Calculated properties

Calculations on Al₂In₂Sb₅Tl in #44 with r2SCAN yield an atomic volume of 33.1 Å3/atom.
Calculations on BrCa₂H₃ in #164 with BLYP (remark: without LO-TO splitting) yield a highest phonon wavenumber at q = 0 (without LO–TO splitting) of 1020 cm^-1.
With mBEEF, we obtain for AgNSnSr₂ in #123 a calculated E_gap of 0.00 eV.
With PBEsol, we obtain for Ag₃NaS₄Sr₂ in #8 (remark: doubtful) a static dielectric constant of 13.3.
With rVV10, we obtain for Mg3BN3 in P4/mmm (-1% biaxial strain in the (001) plane) an atomic volume of 10.7 Å3/atom. In the lab, unstrained Mg3BN3 (P63/mmc) shows a volume of 12.46 Å³/atom (diffraction).
With r2SCAN, we obtain for Zr3In2Si in P4/mmm (on the lattice of Zr3In2Al) an average nearest-neighbor distance ⟨d_NN⟩ of 2.994 Å and an average distance from the Si site to its 12 nearest neighbors of 2.954 Å.
Calculations on LiO₆RuY₂ in #14 with PBEsol (remark: not the ground state) yield a ΔE_f of -2.58 eV/atom.
Calculations on AgAu₂Pd₉ in #164 with r2SCAN yield a theoretical density of 13.03 g/cm³, an average nearest-neighbor distance ⟨d_NN⟩ of 2.791 Å, a cell parameter a of 5.590 Å, a c-axis lattice parameter of 6.874 Å, an average distance between Ag and its 12 nearest neighbours of 2.800 Å and an average distance between Au and its 12 nearest neighbours of 2.798 Å.
Calculations on GeHfO₆Sn in #149 with PBEsol yield an atomic volume of 11.2 Å3/atom.
With r²SCAN+rVV10, we obtain for r-BN in #160 an atomic volume of 8.7 Å3/atom. As measured, BN (F-43m) has a volume of 5.91 Å³/atom (diffraction).
With SevenNet-0 (machine-learned potential), we obtain for TiTa2Al4 in I4/mmm an atomic volume of 17.6 Å3/atom.
With r²SCAN+rVV10, we obtain for VTe2 in P-6m2 (+2% biaxial strain in the (0001) plane, other dimensions held) (remark: without LO-TO splitting) a highest phonon wavenumber at q = 0 (without LO–TO splitting) of 286 cm^-1.
Calculations on Mg2SnGeP4 in I-4 with r2SCAN yield an atomic volume of 23.5 Å3/atom.
Calculations on AlBi₂O₆Sc in #146 (ε_biax = -0.75% in the (0001) plane) with r2SCAN yield a static dielectric constant of 42.1.
With PBEsol, we obtain for CsLiTe in #187 a ΔE_f of -1.02 eV/atom.
Calculations on Zr2VN3 in C2/m with HISS yield a calculated E_gap of 0.00 eV.